Calculated properties

With LAK, we obtain for Ga5NP4 in R3m (remark: doubtful: it includes the strain energy of another functional's geometry) a formation energy per atom of -0.44 eV atom⁻¹.

Experimentally, ScH2 (Fm-3m) has a formation enthalpy of -200 kJ/mol. Calculations on fluorite-type ScH2 with PBE (remark: doubtful: it includes the strain energy of another functional's geometry) yield a formation energy per atom of -0.70 eV atom⁻¹.

Calculations on Ti2WC2Si in P6_3mc with PET-MAD-S 1.6 (machine-learned potential) yield a formation energy per atom of -0.72 eV atom⁻¹.

Calculations on Li2AgGe in Fm-3m with LDA yield a formation energy per atom of -0.30 eV atom⁻¹.

With SevenNet-l3i5 (machine-learned potential), we obtain for Ca3AlNbO7 in I4mm a formation energy per atom of -2.86 eV atom⁻¹.

As measured, In2O3 (Ia-3) has a formation enthalpy of -926 kJ/mol (bixbyite). With LDA, we obtain for c-In2O3 (remark: doubtful: it includes the strain energy of another functional's geometry) a formation energy per atom of -1.94 eV atom⁻¹.

Calculations on Eu2Cu5Si8 in P-3m1 with PBE+U yield a formation energy per atom of -0.03 eV atom⁻¹.

Calculations on PbAl2Te4 in I422 with PBEsol yield a formation energy per atom of -0.37 eV atom⁻¹.

Calculations on Pd5PbSi in R3m with PBEsol yield a formation energy per atom of -0.26 eV atom⁻¹.

With SevenNet-l3i5 (machine-learned potential), we obtain for stannite Cu2HgGeS4 in I-42m a formation energy per atom of -0.29 eV atom⁻¹.

With PBEsol, we obtain for GaAlO3 in R3m a formation energy per atom of -2.45 eV atom⁻¹.

With SevenNet-l3i5+D3(BJ) (machine-learned potential), we obtain for NaLiSbNbO6 in R3 a formation energy per atom of -2.09 eV atom⁻¹.

Calculations on CuGaO2 in R3m with PBE yield a formation energy per atom of -1.06 eV atom⁻¹.

With BLYP, we obtain for LiCdF3 in Pm-3m a formation energy per atom of -2.28 eV atom⁻¹.

With PBEsol, we obtain for TaMo3 in R-3m a formation energy per atom of -0.10 eV atom⁻¹.

Calculations on Mg2PI in R3m with RPBE (remark: doubtful: it includes the strain energy of another functional's geometry) yield a formation energy per atom of -0.62 eV atom⁻¹.

When NiPt (P4/mmm) is measured, the formation enthalpy is -19 kJ/mol (298 K, calorimetry). Calculations on NiPt in Pm-3m with r2SCAN (remark: doubtful: it includes the strain energy of another functional's geometry) yield a formation energy per atom of 0.02 eV atom⁻¹.

With PW91, we obtain for GeSSe in P3m1 (remark: doubtful: it includes the strain energy of another functional's geometry) a formation energy per atom of -0.14 eV atom⁻¹.

Calculations on HfWTi2C4 in C2/m with PBE yield a formation energy per atom of -0.71 eV atom⁻¹.

With PBE, we obtain for SmCr2Mn5C2 in Cmmm a formation energy per atom of 0.09 eV atom⁻¹.

With PBE, we obtain for GeSi7 in Cm (remark: doubtful: it includes the strain energy of another functional's geometry) a formation energy per atom of 0.03 eV atom⁻¹.

With PBE, we obtain for CaAl2ZrSe6 in I-42m a formation energy per atom of -0.86 eV atom⁻¹.

With PET-OMAD-S (machine-learned potential), we obtain for MgZn2Te3 in P3m1 a formation energy per atom of -0.53 eV atom⁻¹.

Calculations on MgCdZn2Te4 in Cm with PBE+D3(BJ) yield a formation energy per atom of -0.55 eV atom⁻¹.